DFT results

CaGa$_{3}$Ni$_{2}$ (Cmcm) by PBE => volume 16.6 Å³/atom
Mn3Al (I4/mmm) by PET-OMat-S (machine-learned potential) => volume 12.5 Å³/atom
CoCu$_{4}$Ni$_{2}$Pt (P4/mmm) by PBEsol => volume 11.5 Å³/atom
magnesium oxide (MgO) (P4$_{2}$/mnm) by PBEsol => volume 12.7 Å³/atom [observed: MgO (Fm-3m): volume = 9.33 Å³/atom (298 K, diffraction)]